Simulation summary

r2SCAN+rVV10 gives PuCl4 (I41/amd, no. 141) a ΔE_f of -2.12 eV/atom.

r²SCAN gives PbFCl-type CaBrF an ε_∞ (r2SCAN) of 3.12.

PBEsol with the coupling to phonons predicts that NaCl-type ThGe has a Sommerfeld coefficient of 1.42 mJ/(mol K²).

r²SCAN predicts that GeSb2O6 (P312) has a ΔE_f of -1.51 eV/atom.

r2SCAN+rVV10 predicts that zircon-type ScVO4 (I41/amd) has a calculated band-gap energy of 3.02 eV. Measurements on it find an optical gap of 3.49 eV (77 K, lowest band of the luminescence excitation spectrum).

r2SCAN+rVV10 predicts that KSbP2S6 (P21, no. 4) has a calculated direct band gap of 2.69 eV. As measured, it has an optical gap of 2.9 eV (give or take 0.1, at room temperature, by diffuse reflectance, on a powder).

r²SCAN gives SrSb2 (P21/m, no. 11) a photon-energy span of the hyperbolic band of 0.00 eV, a chroma C* of 4, a CIELAB L* of 74, a red–green coordinate a* of 0.00, a CIE b* of -4 and a total solar absorptance of a smooth, flat surface of 53 %.

r²SCAN predicts that Cs3LiO (P63/mcm, no. 193) has a magnetic moment per atom of 0.00 μ_B/atom.

r2SCAN+rVV10 gives Ca2BCF3 (Cmce) a D_calc of 3.11 g/cm³, an energy relative to the most stable decomposition products of 7 meV per atom and an E_coh per atom of 5.92 eV/atom.

GGA-PBE predicts that Pd2SnPo (P-6m2) (wavelength: 633, thickness: 10) has a minimum plasma energy over polarizations of 5.01 eV, a reflectance R at λ = 633 nm of 66 %, a Q_LSP (−ε′/ε″) at 633 nm of 0.61, a CIELAB L* of 84, a red–green coordinate a* of -2 and a CIE b* of 11.

HSE predicts that Na4Ti5O12 (P-3, no. 147) has a calculated band-gap energy of 4.21 eV.

r2SCAN with the coupling to phonons gives HfCuSi2 (P4/nmm) a r2SCAN Sommerfeld coefficient of 4.33 mJ/(mol K²).

r²SCAN gives TlBa2TeO6 (I4/m, no. 87) a calculated band-gap energy of 0.00 eV.

r²SCAN gives SmRhP (I41md) a ΔE_f of -1.39 eV/atom.

GGA-PBEsol gives BaIrIn2 (Cmcm, no. 63) an intrinsic coherence length ξ_0 of 3043 nm, a λ × mean-squared phonon energy of 45 meV², a clean-limit London penetration depth of 66 nm and a logarithmic average phonon frequency ω_log of 8.5 meV.

GGA-PBEsol predicts that HfCo3B2 (P6/mmm) (wavelength: 633, thickness: 10) has a CIE b* of 3, a chroma C* of 3, a total solar absorptance of a smooth, flat surface of 37 %, a visible light transmittance of a film 10 nm thick of 22 %, a photon-energy span of the hyperbolic band of 0.00 eV and a reflectivity difference ΔR between polarisations at λ = 633 nm of 3 points.

r²SCAN gives tetragonal LiYO2 (I41/amd) an ε_∞ (r2SCAN) of 3.53.

r²SCAN gives LaY4Pd3 (P4/mmm, no. 123) a magnetic moment per atom of 0.00 μ_B/atom.

r2SCAN+rVV10 predicts that LuZr2N (P3m1, no. 156) has a ΔE_f of -0.97 eV/atom.

r²SCAN predicts that NaRaCoH6 (F-43m, no. 216) (remark: without LO-TO splitting) has an ω_max(Γ) of 1788 1/cm.

r²SCAN predicts that Cd2(AsO4)F (C2/c, no. 15) has an atomic volume of 14.2 A^3/atom. In experiments on it, the volume is 14.01 Å³/atom (diffraction).

r²SCAN gives Sr2AsH (R-3m) a ΔE_f of -0.97 eV/atom.

isotropic Eliashberg theory in PBEsol predicts that Sc2MgTl (Fm-3m, no. 225) has a T_c (isotropic Migdal–Eliashberg) of 0.0 K.

r2SCAN+rVV10 predicts that KBr2Cl (P21/m, no. 11) has a ΔE_f of -1.13 eV/atom.